First-principles data

| Formula | Space group | experimental value | Theory | Remark | Enthalpy of formation [eV per atom] |
|---|---|---|---|---|---|
| CaIrGe2 | R-3m, #166 | - | OFR2 | - | -0.53 |
| TiAgZnIn | P4mm | - | DFT-HSE06 | - | -0.13 |
| NiAl4Si | P4/mmm | - | PET-OMat-S (machine-learned potential) | - | -0.25 |
| L12 TiNi3 | Pm-3m | TiNi3 (P63/mmc): formation enthalpy = -168.8 kJ/mol (298 K, direct synthesis calorimetry) | RPA@PBEsol | doubtful: it includes the strain energy of another functional's geometry | -0.43 |
| Ba2ReH7 | Cm, #8 | - | MS-B86bl | - | -0.36 |
| Cd3Mn3Se4Te2 | P3m1, #156 | - | DFT-PBEsol | not the ground state | -0.27 |
| K2SCl4IBr | I4, #79 | - | DFT-r2SCAN | - | -1.07 |
| Ag3Ga3S3Te2Se | P31m, #157 | - | rVV10 | - | -0.15 |
| LiGeNO | Pmmn, #59 | - | RPA@r2SCAN | - | -1.14 |
| NiTe2 | Pa-3, #205 | NiTe2 (P-3m1): formation enthalpy = -21 kcal/mol (298 K) | DFT-PBEsol | - | -0.24 |
| SrMg3S4 | P4/mmm | - | SCAN | - | -1.75 |
| CuAlTe2 | R3m, #160 | - | DFT (LDA) | doubtful: it includes the strain energy of another functional's geometry | -0.23 |
| V2Ru3 | I4/mmm, #139 | - | PET-OMat-S (machine-learned potential) | - | -0.16 |
| Ba2LaPdO6 | Fm-3m | - | rev-vdW-DF2 | doubtful: it includes the strain energy of another functional's geometry | -2.35 |
| SnGeCO6 | P312, #149 | - | DFT-HSE06 | - | -0.74 |
| K3Pr2YS6 | C2/m | - | PET-OMat-S (machine-learned potential) | - | -1.87 |
| AuSnSb | P3m1 | - | SCAN+rVV10 | doubtful: it includes the strain energy of another functional's geometry | -0.16 |
| Ga2BiSbO8 | Immm, #71 | - | TPSS | doubtful: it includes the strain energy of another functional's geometry | -1.44 |
| BaPbI | R-3m, #166 | - | SOGGA | doubtful: it includes the strain energy of another functional's geometry | -1.17 |
| Ni2CuIn | P4/mmm, #123 | - | OFR2 | - | -0.08 |
| Ga3B4P7 | R3m, #160 | - | DFT-PBEsol | - | -0.18 |
| Sc4YAlN6 | Amm2 | - | r2SCAN+rVV10 | doubtful: it includes the strain energy of another functional's geometry | -2.00 |
| Mg3Hf4Zr2 | P-1, #2 | - | DFT-PBEsol | - | 0.05 |
| Nb3V2CN4 | P3m1 | - | DFT-r2SCAN | doubtful: it includes the strain energy of another functional's geometry | -1.07 |
| W2MoNi | P4/mmm, #123 | - | DFT-HSE06 | - | 0.30 |
| CdPb4Te5 | I4/mmm, #139 | - | DFT-HSE06 | - | -0.44 |
| Zr4WCr | P4/mmm, #123 | - | DFT-r2SCAN | - | 0.17 |
| Ag2Hg2Sc2TeS5 | P1, #1 | - | DFT-HSE06 | - | -0.88 |
| BaMnSn | P4/nmm, #129 | - | optB88-vdW | doubtful: it includes the strain energy of another functional's geometry | -0.27 |
| Sr2As2O2Te2Se | C2/m, #12 | - | r2SCAN+D3(BJ) | doubtful: it includes the strain energy of another functional's geometry | -1.51 |
| NaLi2InP2 | P-3m1 | - | DFT-PBEsol | - | -0.38 |
| TiNbAl2 | P4/mmm | - | PET-OMat-S (machine-learned potential) | - | -0.38 |